Simulation summary

compound	space group	system	method	mean atomic volume [Å³/atom]	measured
B2 MgAg	Pm-3m	-	r2SCAN	18.1	volume 18.16 Å³/atom (diffraction)
tin selenide (SnSe)	Cmcm	uniaxial [100] strain of -1%	vdW-DF-C09	26.4	unstrained SnSe (Fm-3m): volume 27.27 Å³/atom (diffraction)